Calculated properties

* beta-strontium cyanamide [R-3m, no. 166]: derived from a search for surface states (r²SCAN) surface band gap as a percentage of the bulk gap at the semi-local level 94 %
* La2BiTe [R-3m, no. 166]: r2SCAN meta-GGA enthalpy of formation -1.59 eV atom⁻¹
* LaBiS3 [Pnma]: r²SCAN+rVV10 calculated density 5.83 g/cc, energy above the lowest-energy combination of other phases 34 meV per atom, cohesive energy of the solid 4.67 eV atom⁻¹
* TlScTiO4 [P4/nmm, no. 129]: G0W0 from r²SCAN calculated G₀W₀ quasiparticle band gap 3.20 eV
* Ca2Sb2O5 [P21/m, no. 11]: r²SCAN+rVV10 (remark: no self-trapped carrier was found) hole self-trapping energy 0.00 eV
* Ca16Cr15MoO48 [P-1]: r²SCAN+U volume per atom 10.6 Å3/atom
* CuAu-ordered GaAs0.5P0.5 [P-4m2, no. 115]: G0W0 from r²SCAN offset of the lowest direct bandgap above the fundamental bandgap in one-shot GW before excitonic corrections 0.04 eV
* YHf2N3 [P-3m1, no. 164], (10-12) surface: r2SCAN meta-GGA meta-GGA (r2SCAN) adsorption energy for *H -0.66 eV
* Zr2Al3 [Fdd2]: r²SCAN+rVV10 B0 117 GPa
* Sr2SiS4 [P21/m, no. 11]: G0W0 from r²SCAN (with r²SCAN's spin-orbit coupling added) calculated G0W0+SOC direct band gap 5.08 eV, calculated Eg,dir − Eg (G0W0+SOC) 0.20 eV
* Bi8OsSb3S16Br4 [C2/m, no. 12]: HSE06 hybrid DFT calculated E_gap 0.52 eV
* PmCu3 [P63/mmc]: r2SCAN meta-GGA volume per atom 17.5 Å3/atom
* ordered Ga0.5Al0.5N [P3m1, no. 156], neutral gallium vacancy, gallium chemical potential at its upper limit: r2SCAN meta-GGA ΔEf 7.49 eV
* Ba2Ni2Rh [P-3m1]: r2SCAN meta-GGA enthalpy of formation -0.12 eV atom⁻¹
* YZrBi [I4/mmm, no. 139]: r²SCAN+rVV10 enthalpy of formation -0.71 eV atom⁻¹
* Ca5Ge2N6 [C2/c, no. 15]: r²SCAN+rVV10 calculated density 3.69 g/cc, energy above the lowest-energy combination of other phases 15 meV per atom, cohesive energy of the solid 4.67 eV atom⁻¹
* K6MnTe4 [P63mc, no. 186]: r²SCAN+rVV10 calculated density 3.11 g/cc, energy above the lowest-energy combination of other phases -14 meV per atom, cohesive energy of the solid 2.89 eV atom⁻¹
* SrSeO3 [Pnma]: r2SCAN meta-GGA enthalpy of formation -2.05 eV atom⁻¹ [experiment: SrSeO3 (phase not stated): formation enthalpy = -250.4 kcal/mol (298 K)]
* iron platinum [R-3m, no. 166]: r2SCAN meta-GGA largest atom-resolved magnetic moment 3.18 μB, magnetization 1.40 T, magnitude of the spin polarisation of the Fermi-level density of states 59 %, energetic preference for ferromagnetism over the lowest-lying alternative ordering 39 meV per magnetic atom [experiment: FePt (L1_0, P4/mmm): saturation magnetisation = 1.433 T (298 K); FePt (P4/mmm): ordered moment = 2.8 μB (for Fe)]
* θ-CuAl2 [I4/mcm]: DFT (PBEsol) magnetic moment 0.00 μB/atom
* Sc4SnTe4 [C2/m, no. 12]: r2SCAN meta-GGA enthalpy of formation -1.26 eV atom⁻¹
* BiCuS2 [Pnma, no. 62]: HSE06 hybrid DFT calculated E_gap 1.29 eV [experiment: band gap = 1.65 eV (approximate value)]
* ZnMnTe2 [R3m, no. 160], (0001) surface: r²SCAN+rVV10 (remark: may be polar) surface energy σ 0.70 J m-2
* Ti5GeSb2 [I4/mcm, no. 140], (100) surface: the study of adsorption in HSE06 (starting from r²SCAN's structures) adsorption energy E_ads of H at the HSE06 level -1.25 eV, adsorption energy E_ads of N at the HSE06 level -2.91 eV, hydrogen adsorption energy minus nitrogen adsorption energy with the HSE06 hybrid functional 1.664 eV